## Ti2VO6 (Pnnm), (010) surface, 9.9 Å film
r²SCAN results
maximum spin magnetic moment on a single atom: 0.766 μ_B

## Ca2Ru3O8 (C2/m), (110) surface, 9.9 Å film
HSE03 results
maximum spin magnetic moment on a single atom: 1.322 μ_B

## Cs3Li2Br5 (Imm2, #44), neutral Cs vacancy (site 2 of 2), 30 atoms/cell
DD-PBE0 results
maximum spin magnetic moment on a single atom: 0.150 μ_B

## TlNi3O6 (C2/m, #12), (010) facet, 12.7-Å-thick slab
r²SCAN results
maximum spin magnetic moment on a single atom: 0.809 μ_B

## FeIn2Se4 (I-4, #82)
r²SCAN results
maximum spin magnetic moment on a single atom: 3.441 μ_B

## SrLaCoH6 (F-43m)
r2SCAN-L results
remark: doubtful
maximum spin magnetic moment on a single atom: 1.199 μ_B

## CaMnF6 (C2/m, #12), (100) facet, 3.9-Å-thick slab
optPBE-vdW results
maximum spin magnetic moment on a single atom: 2.631 μ_B

## BaCuCoF6 (C2, #5), (100) facet, 8.4-Å-thick slab
HISS results
maximum spin magnetic moment on a single atom: 2.701 μ_B

## EuZnSbF, (100) slab, approximately 8 Å thick, with As on the outermost Sb sites
HSE06 results
maximum spin magnetic moment on a single atom: 6.845 μ_B

## monoclinic FeAsO4
PBEsol results
remark: not the ground state
maximum spin magnetic moment on a single atom: 3.788 μ_B
lab value: ordered moment = 4.01 μB (for Fe, 4.2 K, time-of-flight neutron powder diffraction)

## Mg2MnO3 (Immm, #71)
r2SCAN+rVV10 results
maximum spin magnetic moment on a single atom: 4.294 μ_B

## FePt5Zn4 (P4/mmm, #123), (110) facet, 6.0-Å-thick slab
r2SCAN+rVV10 results
maximum spin magnetic moment on a single atom: 3.500 μ_B

## LaVO3 (Pnma, #62)
HSE06 results
remark: not the ground state
maximum spin magnetic moment on a single atom: 1.514 μ_B
lab value: ordered moment = 1.2 μB (for V)

## Tl2MnSnCl6 (R-3, #148), (11-20) facet, 3.7-Å-thick slab
PBEsol+SOC results
remark: not the ground state
maximum spin magnetic moment on a single atom: 4.370 μ_B
largest magnitude of the atomic orbital moment μ_L: 0.006 μ_B

## LiBa2RuO6 (Fm-3m, #225), (110) facet, 5.6-Å-thick slab
r2SCAN+D3(BJ)-ATM results
maximum spin magnetic moment on a single atom: 0.507 μ_B

## CrSi2 (Fddd, #70), (010) facet, 9.5-Å-thick slab
HSE06 results
remark: doubtful
maximum spin magnetic moment on a single atom: 2.298 μ_B

## SeS (P1), Sb substituting for Se (site 1 of 3), 1 in 12
r2SCAN+D3(BJ) results
maximum spin magnetic moment on a single atom: 0.315 μ_B

## BaTi2AlO6 (Cm), neutral Ti vacancy (6-fold site), 30-atom cell
PBEsol results
remark: doubtful: the cell, or its vacuum, may be too small for this result
maximum spin magnetic moment on a single atom: 0.423 μ_B

## 2H delafossite AgAlO2, Ag-site Mo, substitution level 1/8
r2SCAN+D3(BJ)-ATM results
remark: doubtful: differences from other cells or methods may come from unequal k-meshes, smearings or other settings
maximum spin magnetic moment on a single atom: 2.521 μ_B

## FeSb2O6 (P42/mnm), (100) surface, 4.7 Å film
HISS results
remark: doubtful: the result may have an error that comes from the set-up or the analysis
maximum spin magnetic moment on a single atom: 3.664 μ_B

## VSe2 (R3m, #160), 2D form, 1-layer
rVV10 results
maximum spin magnetic moment on a single atom: 0.989 μ_B

## 2H-SiC (P63mc), Se substituting for C, 1 in 36
LDA results
maximum spin magnetic moment on a single atom: 0.000 μ_B

## Rb2VF2Cl4 (C2/m, #12), (110) facet, 22.4-Å-thick slab
r2SCAN+D3(BJ)-ATM results
maximum spin magnetic moment on a single atom: 0.800 μ_B

## spinel HgCr2O4
vdW-DF-cx results
maximum spin magnetic moment on a single atom: 2.852 μ_B
lab value: ordered moment = 1.74 μB (for Cr, assuming a single magnetic phase, at a low temperature, by neutron diffraction, on a polycrystal)